Simulation summary

Crystal, Symmetry, System, Functional, Remark, Result, measured
C2 Th1 Zr1, "R-3m, #166", no spin, r2SCAN, -, computed band gap 0.00 eV, -
Be1 Ge8 Nd2 Ni11, "Amm2, #38", no spin, r2SCAN, -, formation energy -0.41 eV per atom, -
sodium rhodanide, "Pnma, #62", -, r2SCAN, -, formation energy -0.45 eV per atom, formation enthalpy = -171 kJ/mol
V20RuSi4C7, Cmm2, (011) surface, r2SCAN, -, surface energy 2.58 J/m², -
BiSb3Te6, R-3m, -, r2SCAN+rVV10, -, exfoliation energy 20.0 meV/Å²; depth of a free layer's highest filled level below the vacuum's 5.227 eV; net moment of a free layer 0 μB per nm²; computed excess of a free layer's least direct gap over its band gap 0.06 eV; computed excess of a free layer's band gap over the crystal's 0.61 eV, -
lutetium tantalate, "Pbcn, #60", -, r2SCAN+rVV10, -, formation energy -3.54 eV per atom, -
In7AlP8, F-43m, -, r2SCAN, -, volume 25.0 Å³ per atom, -
Be1 Se4 Zn3, "P-43m, #215", -, HSE06, -, computed least direct gap 2.99 eV, -
calcium metagermanate perovskite, "Pnma, #62", (1 1 1) surface plane, "DD-RSH-CAM, as a correction to r2SCAN", from the mean of two faces 0.5 eV apart; about 1.1 eV more on a face of like energy, ionisation energy by DD-RSH-CAM 7.76 eV; electron affinity by DD-RSH-CAM 2.44 eV, -
kesterite Ag2ZnSiSe4, -, -, r2SCAN, -, bulk modulus 57 GPa, -
O8 Ta2 Zn3, "C2/c, #15", -, HSE06, -, computed band gap 5.40 eV, "band gap = 4.5 eV (powder, UV-Vis diffuse reflectance)"
Cr17Cu18Al18, P4mm, no spin, r2SCAN, -, volume 12.5 Å³ per atom, -
Pd5 Se1, "C2/m, #12", (1 1 1) surface plane, the study of adsorption in HSE06+D4 (starting from r2SCAN's structures), -, adsorption energy of C by HSE06+D4 1.37 eV, -
ordered Mg0.2Hg0.8Te, "I-4m2, #119", -, r2SCAN, -, formation energy -0.37 eV per atom, -
Hg1 Mg2 Se3, "Cc, #9", -, HSEsol, -, magnetic moment 0.00 μB per atom, -
Bi1 Cu1, "Pmma, #51", (0 0 1) surface plane, "RPA, on RPBE's structures", -, adsorption energy of OH in the RPA 1.17 eV, -
Ca1 Co3 O13 P3, "P21/m, #11", -, r2SCANh, -, largest atomic moment 3.05 μB; magnetisation 0.00 T, -
B31 rhodium silicide, -, -, r2SCAN, -, density 7.96 g/cm³; energy above competing phases -49 meV/atom; cohesive energy 5.90 eV/atom; states at Fermi level 0.27 per eV per atom, "density = 8.071 g/cm³ (MnP type, X-ray density)"
Ge1 O5 Sr3, "I4cm, #108", -, G0W0 from r2SCAN, -, "computed excess of the least direct gap over the band gap by G0W0, before the exciton 0.02 eV", -
Ag16 Hg8 Ni1 O32 Si7, "P1, #1", -, r2SCAN, -, bulk modulus 67 GPa, -
Co3 Fe2 Ge1, "Cmmm, #65", "(0 1 0) surface plane, slab: large", RPBE, -, adsorption energy of O by RPBE -0.424 eV, -
In1 O12 Y7, "P1, #1", no spin, r2SCAN, -, volume 14.8 Å³ per atom, -
InGa3As4, P-43m, As on In's site, the study of a defect in DD-RSH-CAM (with r2SCAN+rVV10's lattice and size correction), -, "defect's donor level by DD-RSH-CAM, below the conduction-band bottom 0.12 eV; defect's deepest level by DD-RSH-CAM, from the nearer band edge 0.49 eV", -
Ca3 Cu2 Zn3, "Cmcm, #63", (0 2 1) surface plane, r2SCAN, -, surface energy 0.81 J/m², -
Co4 Ga1 Ti3, "R-3m, #166", -, PBEsol, -, volume 12.4 Å³ per atom, -
BiNbO4, Pnna, -, HSE06, -, computed least direct gap 4.53 eV; computed band gap with spin-orbit coupling 4.17 eV; density 7.24 g/cm³; energy above competing phases -37 meV/atom, "band gap = 3.08 eV (powder, diffuse reflectance); BiNbO4 (P-1): band gap = 3.36 eV (powder, diffuse reflectance); BiNbO4 (phase not stated): density = 7.297 g/cm³ (from XRD lattice parameters)"
Fe5Si3, P63/mcm, -, "a learned potential, on slabs that it relaxed and DFT didn't", -, "mean surface energy of the equilibrium shape, from slabs that a learned potential relaxed and DFT didn't 2.45 J/m²; share of the equilibrium shape on its main form of face, from slabs that a learned potential relaxed and DFT didn't 20 %; flatness of the equilibrium shape, from slabs that a learned potential relaxed and DFT didn't 1.15; elongation of the equilibrium shape, from slabs that a learned potential relaxed and DFT didn't 1; sphericity of the equilibrium shape, from slabs that a learned potential relaxed and DFT didn't 0.98", -
Zr2Rh3Pd3, Pmmm, -, r2SCAN, -, volume 15.6 Å³ per atom, -
Ca1 O6 Sc4, "Cmcm, #63", (1 3 0) surface plane, r2SCAN, -, adsorption energy of whole CH4 in r2SCAN -0.19 eV, -
Br1 Ir1 Nd1, "R-3m, #166", -, rev-vdW-DF2, -, elongation of the equilibrium shape 1; flatness of the equilibrium shape 10.12; share of the equilibrium shape on its main form of face 84 %; mean surface energy of the equilibrium shape 0.25 J/m²; sphericity of the equilibrium shape 0.44, -
Au1 B1 Pd4, "C2/m, #12", -, r2SCAN, -, formation energy -0.24 eV per atom, -
C49 TiSi2, Cmcm, (150) surface, r2SCAN, -, surface energy 1.75 J/m², -